Co₃MnNiPt₄ (Imm2)
functional: GGA-PBEsol
mean atomic volume: 12.9 Å^3/atom

CoC4N2H4Cl2 (Cmmm)
functional: r²SCAN+rVV10
cell length a: 7.006 Å
lattice parameter b: 12.03 Å
c-axis length: 3.472 Å
ρ_calc: 2.382 g/cc
mean NN distance: 1.407 Å
average layer-to-layer distance: 6.015 Å
measured: a = 7.104, b = 12.001, c = 3.538 Å (180 K, diffraction, on the paper's own axes)

C₂GaGeTa₄ (112̄0) (P6̄m2), 4.7 Å film
functional: HSE
remark: doubtful
average DOS within approximately ±0.2 eV of the Fermi level: 0.274 states/eV per atom

AgCa₂Y (P4mm)
functional: MACE-MPA-0 (machine-learned potential)
C44: 17.33 GPa
ν (Hill average): 0.256
polycrystalline longitudinal elastic wave velocity v_l: 3.661 km/s
transverse wave speed c_T in a polycrystalline solid: 2.098 km/s
Θ_D (elastic): 217.2 K